DFT results

Ta4CrMn in P4/mmm, No. 123
functional: r²SCAN
mean atomic volume: 15.7 A^3/atom

YZn in Cmcm, No. 63
functional: r²SCAN
mean atomic volume: 23.4 A^3/atom
observed: YZn (Pm-3m): volume 22.90 Å³/atom (diffraction)

CaRh4Si3 in P4/mmm, No. 123
functional: r²SCAN
mean atomic volume: 15.7 A^3/atom

RaCu2O4 in I41/a
functional: r²SCAN
mean atomic volume: 13.9 A^3/atom

TiPt6In in P4/mmm
functional: r²SCAN
mean atomic volume: 15.6 A^3/atom

Ba3ZnU2O9 in P-3m1, No. 164
functional: r²SCAN+U
mean atomic volume: 15.7 A^3/atom

Ba5RhPd in C2/c
functional: r²SCAN
mean atomic volume: 47.3 A^3/atom

ordered YGa1.5Al1.5 in Pmmm, No. 47
functional: r²SCAN
mean atomic volume: 19.0 A^3/atom

KScTe2O8 in C2/c
functional: r²SCAN
mean atomic volume: 12.3 A^3/atom

Co2Al in Cmmm, No. 65
functional: r²SCAN
mean atomic volume: 11.4 A^3/atom

spinel Li2MgMn3O8
functional: r²SCAN+U
mean atomic volume: 9.8 A^3/atom

Ti5In in P-62m, No. 189
functional: r²SCAN
mean atomic volume: 17.9 A^3/atom

Co2MoSi in P4/mmm
functional: r²SCAN
mean atomic volume: 11.5 A^3/atom

BaLaMg2In2 in P-3m1, No. 164
functional: r²SCAN
mean atomic volume: 32.2 A^3/atom

SrAgF5 in C2/c, No. 15
functional: r²SCAN
mean atomic volume: 17.4 A^3/atom

BaRhV2O8 in P-3, No. 147
functional: r²SCAN
mean atomic volume: 14.4 A^3/atom

Sc8Ge3PSe4 in R-3m, No. 166
functional: r²SCAN
mean atomic volume: 20.6 A^3/atom

fcc lanthanum metal
functional: r²SCAN
mean atomic volume: 36.9 A^3/atom
observed: volume 37.13 Å³/atom (diffraction)

C13H12O3 in P2_1, No. 4
functional: r²SCAN+rVV10
mean atomic volume: 9.3 A^3/atom

C18H14BrNO2 in P-1, No. 2
functional: r²SCAN+rVV10
mean atomic volume: 10.0 A^3/atom

V6Mo5Ge in Immm, No. 71
functional: r²SCAN
mean atomic volume: 14.2 A^3/atom

C6H12CaCoO12 in C2/c, No. 15
functional: r²SCAN+U+rVV10
mean atomic volume: 8.9 A^3/atom
observed: volume 9.33 Å³/atom (298 K, diffraction)

LiTlVI6 in C2, No. 5
functional: r²SCAN+U+rVV10
mean atomic volume: 35.2 A^3/atom

La6Ir2Se3S in C2/m
functional: r²SCAN+rVV10
mean atomic volume: 27.6 A^3/atom